Within MACE-MPA-0 (machine-learned potential), Au₅Ba [P6/mmm] is found to have a lowest optical phonon frequency at Γ (imaginary shown as negative) of 41.75 cm-1.
delta-TiN was studied in PBE+D2, where its average DOS within approximately ±0.2 eV of the Fermi level equals 0.420 states/eV per atom and its mean Fermi speed equals 7.088 10⁵ m/s.
Within r2SCAN+D3(BJ)-ATM, TaNbV2O10 [Pm] (-2.4% biaxial strain in the (100) plane) is found to have a calculated smallest valence-to-conduction band gap at the same k-point of 2.516 eV.
GeSi₃ [R3m] was studied in PBE (remark: without LO-TO splitting), where its highest optical phonon frequency at Γ equals 482 cm-1. Measurements on Si0.75Ge0.25 (diamond-type random alloy, Fd-3m) find a highest zone-centre phonon of 502 cm⁻¹ (film, 300 K, Raman scattering).